DFT results

With HSE06+D3, we obtain for monoclinic Si2Te3 (C2) a magnetic moment of 0.0 μB per atom.

Calculations on a (1 0 0) slab of monoclinic MgHg5S6 (C2) with r2SCAN meta-GGA yield a surface energy of 0.3 J/m².

With HSE06 hybrid DFT, we obtain for monoclinic CsTaI6 (C2/c) a calculated band gap of 1.6 eV.

With r2SCAN+rVV10, we obtain for tetragonal TlPb2Br5 (I4/mcm) a density of 6.89 g/cm³, an energy above competing phases of -13 meV/atom and a cohesive energy of 3.04 eV/atom.

With r2SCAN meta-GGA, we obtain for InO (Pbca) a formation energy of -1.5 eV per atom.

Calculations on Ga2PSe (P-3m1) (wavelength: 430, thickness: 400, diameter: 20, bias: 0.8, gap: HSE06, bands: semilocal) with a photodiode's simulation (drift-diffusion, with HSE06's gap and AMSET on r2SCAN's bands) yield a photodiode bandwidth of 40.92 GHz, a quantum efficiency at 430 nm of 99 %, a bandwidth-efficiency product of 40.58 GHz and a saturation current density of 7583.0 A/cm².

Calculations on tetragonal La2BiTe3 (P-4m2) with r2SCAN+rVV10 yield a formation energy of -1.6 eV per atom.

With r2SCAN meta-GGA, we obtain for tetragonal Be2PdO3 (P42/mmc) a bulk modulus of 210 GPa.

Calculations on rhombohedral CdInPS (R3m) with HSE06 hybrid DFT yield a volume of 26 Å³ per atom.

With r2SCAN+U, we obtain for V2Mo3O14 (Pmn21) (remark: without LO-TO splitting) a highest zone-center phonon of 1016 cm⁻¹.

With DFT (PBEsol), we obtain for hexagonal LaZnGa2AlP4O (P63mc) a density of 4.35 g/cm³ and an energy above competing phases of 43 meV/atom.

Calculations on monoclinic Zn4SiO6 (P21) with r2SCAN meta-GGA yield a volume of 12 Å³ per atom.

Calculations on triclinic KNa3Ta4Si8O28 (P1) with r2SCAN meta-GGA yield a bulk modulus of 76 GPa.

With HSE06 hybrid DFT, we obtain for tetragonal PbHfCl6 (P42/m) a calculated band gap of 4.5 eV.

With r2SCAN meta-GGA, we obtain for tetragonal CaNb5In4 (P4/mmm) a magnetic moment of 0.0 μB per atom.

With r2SCAN meta-GGA, we obtain for orthorhombic Ti3O2N2 (Cmmm) a ratio of the second-greatest to the greatest of the three principal plasma energies of 0.95, a share of sunlight that a flat surface absorbs of 51 %, a transmittance of daylight through a film 200 nm thick of 1 %, a plasmonic quality −ε1/ε2 at 555 nm of 0.00, a reflectance at 555 nm of 19 % and a contrast of the reflectance between polarisations at 555 nm of 13 points.

With r2SCANh, we obtain for hexagonal perovskite Ba5Ta4O15 a calculated least direct gap of 4.47 eV, a calculated band gap with spin-orbit coupling of 4.35 eV, a density of 7.98 g/cm³ and an energy above competing phases of -41 meV/atom. Experimentally, Ba5Ta4O15 (P-3m1) has a band gap of 3.98 eV (powder, UV-vis diffuse reflectance).

With G₀W₀@r2SCAN, we obtain for trigonal InAs2O6 (P-31m) a narrowing of the bands at the Fermi level by G0W0 from r2SCAN of -6 %, an occupied bandwidth by G0W0 from r2SCAN of 3.45 eV and a quasiparticle weight Z at the Fermi level by G0W0 from r2SCAN of 0.62.

Calculations on orthorhombic LaO(O2) (Cmcm) with r2SCAN+rVV10 yield a bulk modulus of 105 GPa.

Calculations on monoclinic SrHf3S6 (C2/m) with r2SCAN+rVV10 yield a plasma frequency along a of 4.27 eV, a plasma frequency along b of 4.37 eV, a plasma frequency along c of 1.59 eV and a highest plasma frequency of any direction of 4.37 eV.

Calculations on orthorhombic V2O5 (Pnma) with r2SCAN+rVV10 yield a volume of 12 Å³ per atom. As measured, V2O5 (Pmmn) has a volume of 12.65 Å³/atom (diffraction).

With r2SCAN meta-GGA, we obtain for a (1 1 8) slab of tetragonal LiGe (I41/amd) a work function of 3.8 eV.

Calculations on hexagonal TbNi2Al3 (P6/mmm) with r2SCAN meta-GGA yield a phonon-limited resistivity at 300 K of 15 μΩ cm.

With r2SCAN+U, we obtain for KV3Si2O9 (P63/mmc) a volume of 13 Å³ per atom.

Calculations on K2NiO3 (Cmcm) with r2SCAN+U yield a density of 2.90 g/cm³ and an energy above competing phases of 108 meV/atom.

With AMSET without the carriers' screening of phonons (r2SCAN's bands fitted to HSE06's, with spin-orbit coupling), we obtain for trigonal MgZn2As2 (P-3m1) (temperature: 300, bands: hse06, carriers: electrons, doping: 19) a mobility of electrons at 300 K by AMSET of 313 cm²/(V s), a mobility of electrons at 300 K by AMSET along the second-best axis of 299 cm²/(V s), a share of polar phonons in the pure crystal's scattering of electrons at 300 K of 96 %, a rate at which polar phonons scatter electrons in the pure crystal at 300 K of 29.4 per ps, a mobility with 10¹⁹ electrons per cm³ at 300 K by AMSET of 233 cm²/(V s) and a conductivity with 10¹⁹ electrons per cm³ at 300 K by AMSET of 374 S/cm.

With r2SCAN+rVV10, we obtain for β-AgAlO2 a calculated band gap of 1.2 eV. As measured, it has a band gap of 2.95 eV (orthorhombic β).

With DFT (PBEsol), we obtain for rhombohedral Ta4Ru3 (R-3m) a volume of 16 Å³ per atom.

With r2SCAN+rVV10, we obtain for monoclinic MgGaSiAs3 (Cc) a formation energy of -0.4 eV per atom.

Calculations on cubic RhB (F-43m) with r2SCAN+rVV10 yield a volume of 12 Å³ per atom.

With r2SCAN meta-GGA, we obtain for Cs2AuPO4 (C2/m) a formation energy of -2.0 eV per atom.

With DD-RSH-CAM with spin-orbit coupling, we obtain for CsZnAuTe2 (Cmme) a calculated excess of the least direct gap over the band gap by DD-RSH-CAM of 0.48 eV.